[PBE] tetragonal ScAuGe (space group P4222): cell volume per atom = 22.0 A^3/atom; vs observed: ScAuGe (P63mc): volume = 18.34 Å³/atom (diffraction)
[MACE-MPA-0 (machine-learned potential)] orthorhombic Pd3Ag3Sn2 (space group Pmm2), (001) plane strained biaxially by +1%: cell volume per atom = 17.9 A^3/atom
[MACE-MPA-0 (machine-learned potential)] trigonal Ga2AsBi (space group P3m1): cell volume per atom = 28.6 A^3/atom
[optB88-vdW] trigonal Ti2SiCN2 (space group P3m1): cell volume per atom = 9.4 A^3/atom